Computed values

Hf2CSi (#59), pressure: 6 GPa; r²SCAN+SOC; electronic DOS in a window of about ±0.2 eV centered on the Fermi energy: 0.208 states/eV per atom
Fe2PtNi5 (Pmmm); PBEsol; electronic DOS in a window of about ±0.2 eV centered on the Fermi energy: 0.791 states/eV per atom; spin polarisation in the vicinity of the Fermi level: -56.73 %; largest local magnetic moment (spin contribution): 2.927 μB
L10 NiFe, pressure: 5 GPa; PW91; electronic DOS in a window of about ±0.2 eV centered on the Fermi energy: 0.596 states/eV per atom; mean Fermi velocity ⟨v_F⟩: 4.984 10⁵ m/s; spin polarisation in the vicinity of the Fermi level: -47.41 %; largest local magnetic moment (spin contribution): 2.684 μB [experiment: NiFe (alloy, Fm-3m) at ambient pressure: ordered moment = 2.6 μB (for Fe, neutron diffuse scattering)]
tungsten digermanide (#139), shear strain of +4.5% between the [100] and [001] directions; PBE; electronic DOS in a window of about ±0.2 eV centered on the Fermi energy: 0.273 states/eV per atom; mean Fermi velocity ⟨v_F⟩: 4.830 10⁵ m/s; elastic strain energy: 13.41 meV/atom; stress in shear: 6.252 GPa
TaMoS2Se2 (#156), -4.5% (0001) biaxial strain; LDA; electronic DOS in a window of about ±0.2 eV centered on the Fermi energy: 0.513 states/eV per atom
Au4AgIn2Sn (Pmm2); PBEsol (remark: doubtful: the k-mesh, or the interpolation on it, may be too coarse); electronic DOS in a window of about ±0.2 eV centered on the Fermi energy: 0.324 states/eV per atom
Cs2LiInI6 (#123); PBEsol (remark: doubtful); electronic DOS in a window of about ±0.2 eV centered on the Fermi energy: 0.149 states/eV per atom
Rb2Sn2O5 (P4/mmm), +2.4% uniaxial strain along [100], other dimensions held; PBE (remark: doubtful); electronic DOS in a window of about ±0.2 eV centered on the Fermi energy: 0.121 states/eV per atom
ordered Si2.5Sn0.5C2 (#160), pressure: 20 GPa; GFN1-xTB (tight binding); electronic DOS in a window of about ±0.2 eV centered on the Fermi energy: 0.271 states/eV per atom
V3Al (#223), ↑↓↑↓ spin stacking of (111) planes; PBEsol; electronic DOS in a window of about ±0.2 eV centered on the Fermi energy: 1.442 states/eV per atom; largest local magnetic moment (spin contribution): 0.000 μB
FeNiB2 (Pmc21), +1.5% shear strain between [001] and [010]; PBEsol (remark: doubtful); electronic DOS in a window of about ±0.2 eV centered on the Fermi energy: 0.228 states/eV per atom
MgCu2-type ZrFe2, -2.25% uniaxial deformation along [110], cell otherwise fixed; PBEsol; electronic DOS in a window of about ±0.2 eV centered on the Fermi energy: 0.937 states/eV per atom; spin polarisation in the vicinity of the Fermi level: -13.98 %; largest local magnetic moment (spin contribution): 1.689 μB; stress along the uniaxial loading direction (positive for tension): -6.682 GPa [experiment: unstrained ZrFe2 (MgCu2 type, Fd-3m): ordered moment = 1.56 μB (for Fe)]
ordered Hf0.5Ti0.5Si (#65); r2SCAN; electronic DOS in a window of about ±0.2 eV centered on the Fermi energy: 0.499 states/eV per atom; mean Fermi velocity ⟨v_F⟩: 4.235 10⁵ m/s
WReSe4 (#187); optB88-vdW; electronic DOS in a window of about ±0.2 eV centered on the Fermi energy: 0.652 states/eV per atom; Hill shear modulus: 20.38 GPa; Young's modulus E in the Hill approximation: 51.67 GPa; stiffness matrix element C11: 87.81 GPa; stiffness matrix element C12: 34.26 GPa; stiffness matrix element C13: 15.25 GPa
PtZn (P4/mmm), on the lattice of NiZn; rSCAN; electronic DOS in a window of about ±0.2 eV centered on the Fermi energy: 0.173 states/eV per atom; mean Fermi velocity ⟨v_F⟩: 13.65 10⁵ m/s
Cu6GaPb (#25), uniaxial strain ε = -1% along [100]; optB88-vdW; electronic DOS in a window of about ±0.2 eV centered on the Fermi energy: 0.291 states/eV per atom; elastic strain energy: 0.370 meV/atom; stress along the uniaxial loading direction (positive for tension): -0.958 GPa